{"compound": "SbP3O4F4", "space_group": "P1, no. 1", "system": "on the lattice of SbAs3O4F4", "method": "RS-DDH", "calculated bandgap [eV]": 6.0}
{"compound": "TeO2", "space_group": "Fdd2, no. 43", "method": "SOGGA", "remark": "doubtful: it relaxed to a cell whose proportions differ from the given one's by over 8%", "calculated bandgap [eV]": 3.3, "lab value": "TeO2 (P41212): band gap = 3.58 eV (powder, 295 K, diffuse reflectance)"}
{"compound": "BN", "space_group": "Fmm2", "method": "vdW-DF3-opt2", "calculated bandgap [eV]": 3.3, "lab value": "BN (P63/mmc): optical gap = 5.96 eV (deep-UV photoluminescence)"}
{"compound": "HgSn4SeTe4", "space_group": "I4mm, no. 107", "method": "HISS", "calculated bandgap [eV]": 0.0}
{"compound": "cubic NaTaO3", "method": "DFT-PBEsol", "calculated bandgap [eV]": 2.3, "lab value": "NaTaO3 (perovskite, Pnma): band gap = 4.0 eV (approximate)"}
{"compound": "YRhCuSi2", "space_group": "I-4m2, no. 119", "method": "DFT-HSE06", "calculated bandgap [eV]": 0.0}
{"compound": "CoMo3", "space_group": "Immm", "system": "+1% uniaxial strain along [001], other dimensions held", "method": "r2SCAN+rVV10", "calculated bandgap [eV]": 0.0}
{"compound": "InB3N4", "space_group": "P-4m2, no. 115", "method": "optB86b-vdW", "calculated bandgap [eV]": 1.4}
{"compound": "Mn3Co", "space_group": "Pm-3m, no. 221", "system": "on the lattice of Mn3Ir", "method": "DFT-PBEsol", "calculated bandgap [eV]": 0.0}
{"compound": "In4GaAl3Sb8", "space_group": "I-4m2, no. 119", "method": "DFT-HSE06", "calculated bandgap [eV]": 0.8}
{"compound": "CaMnBr4Cl2", "space_group": "C2, no. 5", "method": "DFT-HSE06", "calculated bandgap [eV]": 1.1}
{"compound": "CaZn2Ga2N4", "space_group": "Cm, no. 8", "method": "GW (G0W0@r2SCAN)", "calculated bandgap [eV]": 2.1}
{"compound": "La2Co2O3S2", "space_group": "I4/mmm, no. 139", "method": "optB88-vdW", "remark": "not the ground state", "calculated bandgap [eV]": 0.0}
{"compound": "Ba3SrBi2O", "space_group": "Immm", "method": "DFT (LDA)", "calculated bandgap [eV]": 0.4}
{"compound": "MnPtNi4", "space_group": "Cmmm, no. 65", "system": "+1.5% uniaxial strain along [100], other dimensions held", "method": "DFT-r2SCAN", "calculated bandgap [eV]": 0.0}
{"compound": "orthorhombic SiS2", "space_group": "Ibam", "system": "+3% uniaxial strain along [100]", "method": "DFT (LDA)", "calculated bandgap [eV]": 2.8}
{"compound": "CdCN2", "space_group": "R-3m", "method": "DFT (LDA)", "calculated bandgap [eV]": 2.2}
{"compound": "WAg2Cu", "space_group": "Pmmm, no. 47", "method": "DFT-r2SCAN", "calculated bandgap [eV]": 0.0}
{"compound": "NbCo2Zn", "space_group": "Fm-3m, no. 225", "method": "N12", "calculated bandgap [eV]": 0.0}
{"compound": "Ba3LaO4", "space_group": "C2/m, no. 12", "method": "WC", "calculated bandgap [eV]": 0.0}
{"compound": "TiPd2O6", "space_group": "P-31m, no. 162", "method": "PBE0", "calculated bandgap [eV]": 2.9}
{"compound": "Cu2ZrTe3", "space_group": "C2/m", "system": "at 2 GPa", "method": "HSEsol", "remark": "doubtful", "calculated bandgap [eV]": 0.2}
{"compound": "Na2LiH2At", "space_group": "I4/mmm", "method": "DFT-r2SCAN", "calculated bandgap [eV]": 3.6}
{"compound": "SrHfO3", "space_group": "Imma", "method": "DFT-HSE06", "calculated bandgap [eV]": 5.6, "lab value": "SrHfO3 (cubic perovskite, Pm-3m): band gap = 6.1 eV"}